formula; space group; system; functional; remark; theoretical band gap [eV]; lab value
GaAl2PSb2; P3m1; under biaxial strain of +3.6% in the (0001) plane; B3LYP; -; 0.64; -
Y2AlN3; Immm; (010) in-plane biaxial strain of +2.4%, no out-of-plane cell relaxation; HISS; -; 2.22; -
PtB; P-3m1; -; LDA; -; 0.00; -
BaPdO3; P63mc; -; GW (G0W0@r2SCAN); -; 3.22; -
TaTiGe2Si2; C2; -; WC; -; 0.00; -
TiAuGa; F-43m; on the lattice of HfAuGa; evGW@r2SCAN; -; 0.70; -
Rb4H2O2BrCl; Pm; -; HSE06; -; 5.05; -
SrIn2SnO6; R3; on the lattice of CaIn2SnO6; HISS; -; 4.23; -
ZnScAsSe; R3m; -; MVS; -; 2.30; -
ZrNi2Si2; I4/mmm; under biaxial strain of -1.2% in the (001) plane; r2SCAN+SOC; -; 0.00; -
In2Al5As4P3; R3m; (0001) in-plane biaxial strain of +1%, no out-of-plane cell relaxation; PBE0+SOC; -; 2.23; -
CaSc2ZrO6; R-3; -; r2SCAN; -; 4.71; -
NaZnAsO4; I-4; uniaxial strain ε = +1% along [100]; PBEsol+D3(BJ); -; 3.01; -
Al3P2Sb; P3m1; -0.8% uniaxial strain along [11-20]; r2SCAN0; -; 1.58; -
Be3ZnS2Se2; R3m; under biaxial strain of -1.5% in the (0001) plane; r2SCAN; -; 2.02; -
KCoO2; P4/nmm; +1% biaxial strain in the (001) plane; B3LYP; not the ground state; 2.85; -
TiSnO4; Cmmm; in the HfSnO4 lattice; PBEsol; -; 1.32; -
InGaAl2Sb4; Cm; -; DD-r2SCANH; -; 1.12; -
LiYPdSn; F-43m; -; GW (G0W0@r2SCAN); -; 0.67; -
KMg2GaO4; I-42m; -; rSCAN; -; 3.40; -
SrZnO2; R-3m; under biaxial strain of -1% in the (10-10) plane; DD-RSH-CAM+SOC; -; 5.57; SrZnO2 (Pnma): band gap = 3.95 eV (nanostructure, optical absorption edge)
CdB2GeO6; R-3; -; GW (G0W0@r2SCAN); -; 6.03; -
HfSn2SSe5; P3m1; -; PBEsol; -; 0.55; -
CdInPTe; R3m; -; PBE0; -; 0.98; -
Sc4GaN5; Immm; -; HSE06; -; 1.46; -
TiCl2; R3m; -; r2SCAN+D3(BJ); -; 0.90; -
SrCuAg; P-6m2; -; LDA; -; 0.00; -
Ti3S2Se4; P3m1; -; HSE06; -; 0.00; -
TiPdAuIn; F-43m; on the lattice of TiPdCuIn; AM05; -; 0.00; -
In2Ga2AsP3; P3m1; in the In2Al2AsP3 lattice; TASK; -; 1.08; -
Ti2ZnGe3; Amm2; under biaxial strain of +1% in the (100) plane; HSE12s; -; 0.00; -
Hg2Zn2SSe3; R3m; -; HSE06; -; 0.60; -